Volume: theory against experiment

sabinaite (Na4Zr2TiO4(CO3)4): calculated: r2SCAN meta-GGA 11.12 Å³/atom | expt.: 11.19 Å³/atom (diffraction)
BaDy2CoO5 (Immm): calculated: r²SCAN+U 13.79 Å³/atom; DFT (PBE) 13.9 Å³/atom | expt.: 13.93 Å³/atom (diffraction)
Cd(CH4N2S)2(SCN)2 (P-1): calculated: r²SCAN+rVV10 12.57 Å³/atom | expt.: 13.10 Å³/atom (293 K, diffraction)
Sm2RuGe2 (C2/m): calculated: r2SCAN meta-GGA 21.64 Å³/atom | expt.: 21.35 Å³/atom (diffraction)